Simulation summary

When HfWO₄ (space group I4₁md, #109) is calculated with PET-OMat-S (machine-learned potential) (remark: without LO-TO splitting), the ω_max(Γ) is 753 cm⁻¹. When Sn substituting for Al in Ti4Al (space group C2/c) (1 in 6) is calculated with mBEEF (remark: doubtful: the average over energy may be far from the value at the Fermi level itself, and can even change the other way), the average DOS within approximately ±0.4 eV of the Fermi level is 1.210 states/eV per atom. We ran DFT-PBEsol on zirconium disulfide (ZrS₂) (space group Fd3̄m, #227) and found that its K0 is 42 GPa. When ZrS2 (P-3m1) is measured, the bulk modulus is 32.7 GPa (powder, synchrotron XRD without pressure medium). We ran DFT-HSE06 on neutral antisite arsenic on the gallium sublattice (site 2 of 4) in ordered GaAs₀.₁₂₅Sb₀.₈₇₅ (space group P2, #3) (32 atoms per supercell, pure elements as reference) (remark: doubtful: it includes the strain energy of another functional's geometry) and found that its ΔEf is 1.91 eV.